Task: estimate the PET-OMat-S (machine-learned potential) result for YSc6N7 (R-3m) (-1% biaxial strain in the (0001) plane).
Answer: E(ε) − E(0) 3.354 meV per atom and direction-averaged in-plane stress σip (positive for tension) -4.546 GPa

Q: What does PET-OMAD-S (machine-learned potential) give for LiIn3As2Se2 (P-4m2)?
A: The elastic stiffness coefficient c44 is 22.36 GPa, the VRH Poisson's ratio is 0.303, the longitudinal acoustic velocity (polycrystalline average) is 3.576 km s⁻¹, the S-wave velocity of the polycrystalline material is 1.901 km s⁻¹ and the Debye temperature from elastic constants is 210.7 K.

Q: What does EAM (force field) give for CoAg (P2/m)?
A: The cell volume per atom is 14.3 Å³/atom.

Task: estimate the PBE result for the hafnium tantalum nitride HfTa3N4 (R-3m) (at 2 GPa).
Answer: calculated band gap Eg 0.00 eV

Task: estimate the r2SCAN result for the cobalt zinc nitride Co3ZnN (Pm-3m) (no spin).
Answer: calculated band gap Eg 0.00 eV

Task: estimate the PBE0@PBE result for ordered RuGe0.75Si0.25 (R3) (remark: doubtful: the step to a band edge, which was taken from another method's bands, may not hold here).
Answer: calculated smallest direct gap 0.858 eV

Q: What does PET-OMat-S (machine-learned potential) give for WMoN3F3 (Cm)?
A: The bulk modulus K is 90 GPa.

Q: What does PBEsol give for AsTaO4 (Cmmm) (at 3 GPa)?
A: The electron effective mass is 0.29 m_0.

Task: estimate the PBE result for zinc-blende WN.
Answer: cell volume per atom 12.5 Å³/atom
As measured, WN (P-6m2) has a volume of 10.23 Å³/atom (diffraction).

Task: estimate the PBEsol result for MnN2O6 (Pa-3) (-1% uniaxial strain along [111]) (remark: doubtful).
Answer: electron effective mass 2.04 m_0

Task: estimate the LDA result for ordered Hf0.5Zr0.5Cl4 (P2) (remark: doubtful).
Answer: hole effective mass (harmonic mean over directions) 1.855 m_0

Q: What does HSE06@PBE give for ZnSO4 (F-43m) (at 4.5 GPa)?
A: The calculated smallest direct gap is 6.890 eV.